First-principles data

[r2SCAN] yavapaiite-type BaGe(PO₄)₂, (112̄) facet: semilocal ionisation energy = 8.08 eV, semilocal electron affinity = 2.73 eV
[r2SCAN+rVV10] TlBaVO₄ (Pnma), (001) facet: semilocal ionisation energy = 4.77 eV, semilocal electron affinity = 1.01 eV
[r2SCAN+rVV10] ordered Ga₀.₅Al₀.₅N (P3m1), (101̄0) facet, atoms: as cut (remark: from the mean of two faces 0.6 eV apart): semilocal ionisation energy = 5.84 eV, semilocal electron affinity = 2.45 eV
[r2SCAN+rVV10] LiZn₂GaSe₄ (I4̄2m), (110) facet, atoms: as cut: semilocal ionisation energy = 5.59 eV, semilocal electron affinity = 3.34 eV
[r2SCAN+rVV10] Pb3TeSe2 (P-3m1), (11-20) surface, against: GaAs: semilocal ionisation energy = 4.76 eV, semilocal electron affinity = 4.02 eV
[r2SCAN] ilmenite-type calcium tin oxide, (0001) facet: semilocal ionisation energy = 4.45 eV, semilocal electron affinity = 0.66 eV; vs experiment: CaSnO3 (Pnma): ionisation energy 8.305 eV (film, 12 nm, in situ UPS)
[r2SCAN] åkermanite (dicalcium magnesium disilicate), (001) facet: semilocal ionisation energy = 4.11 eV, semilocal electron affinity = -1.12 eV
[r2SCAN] ordered CdTe₀.₂S₀.₈ (Cm), (100) facet: semilocal ionisation energy = 5.55 eV, semilocal electron affinity = 4.72 eV
[r2SCAN+rVV10] Na₆Hf₂O₇ (C2/c), (201) facet: semilocal ionisation energy = 4.73 eV, semilocal electron affinity = 1.12 eV
[r2SCAN+rVV10] KLiSi2O5 (P21), (101) surface: semilocal ionisation energy = 8.06 eV, semilocal electron affinity = 2.50 eV
[r2SCAN+rVV10] Li₄Zr₃O₈ (C2/m), (111) facet (remark: from the mean of two faces 0.8 eV apart; a learned potential puts a cut that couldn't be used 0.37 J/m² lower; the crystal distorts in a learned potential): semilocal ionisation energy = 5.85 eV, semilocal electron affinity = 2.26 eV
[r2SCAN] Y2Ti2O5S2 (I4/mmm), (100) surface: semilocal ionisation energy = 5.22 eV, semilocal electron affinity = 4.07 eV